| compound | space group | case | functional | remark | result | measured |
|---|---|---|---|---|---|---|
| lithium iron nitride LiFeN | P6_3mc | ε_[0001] = +0.75%, uniaxial | DFT-PBEsol | - | lattice constant a 2.932 Å; lattice constant c 8.480 Å; density 4.038 g/cm³; mean distance to the nearest neighbour 1.917 Å; shortest distance from Fe to its first shell of neighbours 1.759 Å; longest distance from Fe to its first shell of neighbours 1.759 Å | - |
| Al2AsPO8 | I-4 | +1.2% biaxial strain in the (001) plane | PET-MAD-S 1.6 (machine-learned potential) | - | volume 16 Å³ per atom | - |
| wurtzite zinc selenide | - | biaxial ε_∥ = +3%, (0001) plane | Stillinger-Weber (force field) | - | volume 24 Å³ per atom | unstrained ZnSe (P63mc): volume 22.39 Å³/atom (diffraction) |
| magnesium lead zinc telluride MgPbZn2Te4 | P-4m2 | - | DFT-PBE | without LO-TO splitting | top optical phonon 266 cm⁻¹ | - |
| TiSb | P63/mmc | - | PET-OMat-S (machine-learned potential) | - | energy of formation -0.4 eV per atom | - |
| NaNbO3 | Pna21 | -1.5% biaxial strain in the (001) plane | PBE0@PBE | - | theoretical smallest direct gap 5.491 eV | unstrained NaNbO3 (Pbcm): smallest direct gap 4.45 eV (295 K, spectroscopic ellipsometry) |
| Cl1 Mn2 P1 | Cm | - | DFT-PBEsol | - | lattice constant a 5.105 Å; lattice constant b 2.957 Å; lattice constant c 7.626 Å; density 5.087 g/cm³; mean distance to the nearest neighbour 2.238 Å; β of the conventional cell 90.94 ° | - |
| Ge1 O8 Si2 Sn1 | Pmmm | - | rigid-ion Morse (force field) | - | volume 9 Å³ per atom | - |
| B2 C2 La1 | P4/mbm | - | DFT-PBEsol | - | density of states within about 0.2 eV of the Fermi level 0.200 states/eV per atom | - |
| Ge2 O8 Si1 Sn1 | C2/m | - | PBEsol+D3 | doubtful: it includes the strain energy of another functional's geometry | energy of formation -2.0 eV per atom | - |
| lead metastannate | Pm-3m | pressure: 20 GPa | DFT-PBE | - | volume 13 Å³ per atom | PbSnO3 (Fd-3m) at ambient pressure: volume 15.39 Å³/atom (diffraction) |
| antifluorite lithium oxide | - | +3.6% biaxial strain in (110), no Poisson relaxation | HSE06+D3(BJ) | doubtful: it includes the strain energy of another functional's geometry | energy relative to the unstrained cell 36.20 meV/atom | - |
| Hf2ZrTiO8 | Pmm2 | at 3 GPa | MACE-MPA-0 (machine-learned potential) | - | volume 11 Å³ per atom | - |
| lanthanum lutetium aluminum oxide LaLuAl2O6 | I-42m | +1.5% biaxial strain in (001), no Poisson relaxation | DFT-PBE | - | mean distance to the nearest neighbour 2.016 Å; shortest distance from Al to its first shell of neighbours 1.891 Å; longest distance from Al to its first shell of neighbours 1.953 Å | - |
| InGaS2 | - | sheet | TPSS | - | theoretical band gap 2.0 eV | - |
| Zn2AsH | P4/mmm | - | PET-OMAD-S (machine-learned potential) | - | elastic constant C44 24.69 GPa; Poisson's ratio (Hill average) 0.341; longitudinal speed of sound in a polycrystal 4.460 km/s; transverse speed of sound in a polycrystal 2.191 km/s; elastic Debye temperature 305.1 K | - |
| gallium scandium nitride Ga2ScN3 | P6_3mc | - | PET-OMat-S (machine-learned potential) | - | bulk modulus 149 GPa | - |
| S2 Te1 Zn3 | P3m1 | - | DFT-r2SCAN | doubtful: it includes the strain energy of another functional's geometry | energy of formation -0.8 eV per atom | - |
| tantalum tungsten molybdenum phosphide TaWMoP3 | R3 | - | SevenNet-0 (machine-learned potential) | - | elastic constant C44 97.81 GPa; Poisson's ratio (Hill average) 0.364; longitudinal speed of sound in a polycrystal 5.435 km/s; transverse speed of sound in a polycrystal 2.515 km/s; elastic Debye temperature 342.4 K | - |
| rutile zinc fluoride | P4_2/mnm | ε_[001] = +3%, uniaxial | DFT-PBE | - | energy relative to the unstrained cell 3.421 meV/atom; uniaxial stress, positive in tension 3.091 GPa | - |
| HfZr4C2N3 | R3m | at 8 GPa | CHGNet 0.3.0 (machine-learned potential) | - | volume 12 Å³ per atom | - |
| Hf1 S1 Se1 | P2/m | ε_[001] = -1%, uniaxial | PBE+D3(BJ) | - | theoretical smallest direct gap 0.656 eV | - |
| Si1 Sn1 | I-4m2 | - | DFT-r2SCAN | - | volume 22 Å³ per atom | - |
| wurtzite boron phosphide | - | pressure: 7.5 GPa | GFN1-xTB (tight binding) | - | volume 11 Å³ per atom | BP (F-43m) at ambient pressure: volume 11.77 Å³/atom (diffraction) |